First-principles data

[r²SCAN+D3(BJ)] C18H8N4O2 (C2/m), +2% axial strain along [100] at fixed cross-section (remark: doubtful): hole effective mass (harmonic mean over directions) = 1.950 mₑ
[DFT (LDA)] VPt2SSe5 (P3m1): theoretical energy band gap = 0.00 eV
[DFT (LDA)] C6H5ClN2 (P-1): volume per atom = 10.5 Å3/atom [measured: volume 12.61 Å³/atom (123 K, diffraction)]
[mTASK] Sr2TiSnO6 (Pmm2): theoretical energy band gap = 3.54 eV